{"formula": "Ba3GeSe4", "sg": "P4/mmm", "xc": "MACE-MPA-0 (machine-learned potential)", "remark": "without LO-TO splitting", "highest-frequency Γ mode without LO–TO splitting [cm-1]": 186}
{"formula": "GeC", "sg": "P63/mmc", "case": "-3.6% uniaxial strain along [0001], other dimensions held", "xc": "HSEsol", "computed minimum direct energy gap [eV]": 0.892}
{"formula": "Ti-Cr-Ir-Zn compound TiCrIrZn", "sg": "F-43m", "case": "-1% uniaxial strain along [001]", "xc": "WC", "μ_orb of the most magnetic element [μ_B]": 0.044}
{"formula": "ordered Ge0.5Si0.5O2", "sg": "Fdd2", "case": "+3% uniaxial strain along [001]", "xc": "r2SCAN", "longest Si–neighbour distance in the first coordination sphere [angstrom]": 1.628, "average strain perpendicular to the loading direction [%]": -1.260}
{"formula": "Cs4Au2BiP", "sg": "Amm2", "xc": "HSE06", "computed minimum direct energy gap [eV]": 1.492, "reciprocal of the direction-averaged inverse hole effective mass [m_0]": 1.038}
{"formula": "rock-salt tin(II) sulfide", "case": "at 1.5 GPa", "xc": "LC-ωPBE", "average volume per atom [Å3/atom]": 23.1, "experiment": "SnS (Fm-3m) at ambient pressure: volume 24.39 Å³/atom (diffraction)"}
{"formula": "Rb2CsNbO4 (rubidium cesium niobium oxide)", "sg": "I-4", "xc": "PBEsol", "average volume per atom [Å3/atom]": 24.8}
{"formula": "MnSnS4 (manganese tin sulfide)", "sg": "P2/m", "case": "spins alternating (010) planes", "xc": "rev-vdW-DF2", "average volume per atom [Å3/atom]": 20.0}
{"formula": "Al2PoTe2", "sg": "Imm2", "xc": "optB88-vdW", "vt (polycrystal) [km s⁻¹]": 1.817, "elastic-constant Debye temperature TD [K]": 185.8}
{"formula": "Zr12Al5TlN6 (zirconium aluminum thallium nitride)", "sg": "P-62m", "xc": "vdW-DF2", "computed energy band gap [eV]": 0.00}
{"formula": "LiAuH2", "sg": "R-3m", "xc": "HSE06", "a [angstrom]": 3.226, "lattice constant c [angstrom]": 14.35, "theoretical density [g/cc]": 7.930, "average nearest-neighbor distance [angstrom]": 1.737}
{"formula": "ordered In0.8Ga0.2N", "sg": "I-4", "case": "-1.2% biaxial strain in the (001) plane", "xc": "GFN1-xTB (tight binding)", "ΔE vs. the undeformed cell [meV atom⁻¹]": 1.556, "average in-plane normal stress (+ tensile, − compressive) [GPa]": -1.308}
{"formula": "SrAl2ZrO6", "sg": "R32", "xc": "PBEsol", "E_f [eV atom⁻¹]": -3.09}
{"formula": "Ti-Pd compound Ti2Pd7", "sg": "C2/m", "xc": "MACE-MPA-0 (machine-learned potential)", "isotropic shear modulus μ (Hill approximation) [GPa]": 51.89, "E_VRH [GPa]": 139.4, "Voigt-Reuss-Hill Poisson ratio ν_VRH": 0.344, "polycrystalline longitudinal sound velocity [km s⁻¹]": 4.758, "vt (polycrystal) [km s⁻¹]": 2.322, "elastic-constant Debye temperature TD [K]": 307.5}
{"formula": "Ti3SSe3Te2", "sg": "P3m1", "xc": "r²SCAN+D3(BJ)", "average volume per atom [Å3/atom]": 23.1}
{"formula": "ordered Mg0.4Cd0.2Zn0.4O", "sg": "I-4m2", "xc": "SevenNet-0 (machine-learned potential)", "E_f [eV atom⁻¹]": -1.84}
{"formula": "GaAl2N2As", "sg": "P3m1", "xc": "PET-OMAD-S (machine-learned potential)", "E_f [eV atom⁻¹]": -0.68}
{"formula": "Ti-W-Ru compound Ti6W5Ru", "sg": "Immm", "xc": "r2SCAN", "electronic DOS in a window of about ±0.4 eV centered on the Fermi energy [states/eV per atom]": 1.241}
{"formula": "Ta-Al compound Ta2Al3", "sg": "C2/m", "xc": "optB88-vdW", "electronic DOS in a window of about ±0.2 eV centered on the Fermi energy [states/eV per atom]": 0.441}
{"formula": "Cu-Ag-In compound Cu3AgIn5", "sg": "I-4m2", "xc": "vdW-DF2", "electronic DOS in a window of about ±0.2 eV centered on the Fermi energy [states/eV per atom]": 0.333}
{"formula": "Pb7S3SeTe3", "sg": "R3m", "case": "-1.5% biaxial strain in the (10-10) plane", "xc": "SevenNet-0 (machine-learned potential)", "average volume per atom [Å3/atom]": 30.5}
{"formula": "Fe-Ga-Al compound FeGaAl", "sg": "P4_2/mmc", "xc": "r2SCAN", "remark": "not the ground state", "magnetic moment per atom [μB/atom]": 0.50}
{"formula": "Mg2ZrTiO6", "sg": "R3", "case": "-1.2% biaxial strain in the (11-20) plane", "xc": "rigid-ion Morse (force field)", "average volume per atom [Å3/atom]": 10.9}
{"formula": "Sr-Mg-Zn compound SrMg2Zn2", "sg": "I4/mmm", "xc": "PBEsol", "average volume per atom [Å3/atom]": 23.5}